GaInLaNi [Cmmm] by revPBE (remark: doubtful: it includes the strain energy of another functional's geometry) -> formation energy -0.5 eV per atom
Al$_{7}$CoTi$_{4}$ [Imm2] by PBE+rVV10L (remark: doubtful: it includes the strain energy of another functional's geometry) -> formation energy -0.4 eV per atom
CTaTi [R3m] by RPBE -> formation energy -0.6 eV per atom
In2AlSbAs2 [I-4m2] by GGA-PBEsol (remark: doubtful: it includes the strain energy of another functional's geometry) -> formation energy -0.2 eV per atom
TlGaSeTe [Amm2] by MACE-MPA-0 (machine-learned potential) -> formation energy -0.5 eV per atom
Cr$_{2}$N$_{6}$NbTa$_{3}$ [Pm], spins ferromagnetic by vdW-DF-C09 (remark: doubtful: it includes the strain energy of another functional's geometry) -> formation energy -1.2 eV per atom
cobalt disilicide [Cmce] by r²SCAN (remark: doubtful: it includes the strain energy of another functional's geometry) -> formation energy -0.4 eV per atom [experimental value: CoSi2 (Fm-3m): formation enthalpy -24.6 kcal/mol (298 K)]
Co$_{3}$MoRu$_{2}$ [P3m1] by GGA-PBE (remark: doubtful: it includes the strain energy of another functional's geometry) -> formation energy 0.2 eV per atom
BiGeS$_{4}$Sb [I$\bar{4}$m2] by LDA -> formation energy -0.2 eV per atom
WAsI [P-6m2] by rev-vdW-DF2 -> formation energy 0.3 eV per atom
AlAs$_{6}$B$_{5}$ [P$\bar{6}$m2] by PET-OMAD-S (machine-learned potential) (remark: doubtful: it includes the strain energy of another functional's geometry) -> formation energy 0.7 eV per atom
Hg$_{4}$S$_{5}$Zn [I$\bar{4}$m2] by MACE-MPA-0 (machine-learned potential) -> formation energy -0.3 eV per atom
KNb$_{2}$O$_{6}$Sc [Amm2] by PW91 (remark: doubtful: it includes the strain energy of another functional's geometry) -> formation energy -2.7 eV per atom
In$_{4}$SSe$_{3}$, 2D form by LAK (remark: doubtful: it includes the strain energy of another functional's geometry) -> formation energy -0.7 eV per atom
vanadium aluminum carbide MAX phase by LDA (remark: doubtful: it includes the strain energy of another functional's geometry) -> formation energy -0.6 eV per atom [experimental value: formation enthalpy -188.3 kJ/mol, or -0.4879 eV/atom (298 K, from measured equilibrium temperature)]
PbSe$_{5}$Zn$_{4}$ [I4/mmm] by vdW-DF2 -> formation energy -0.5 eV per atom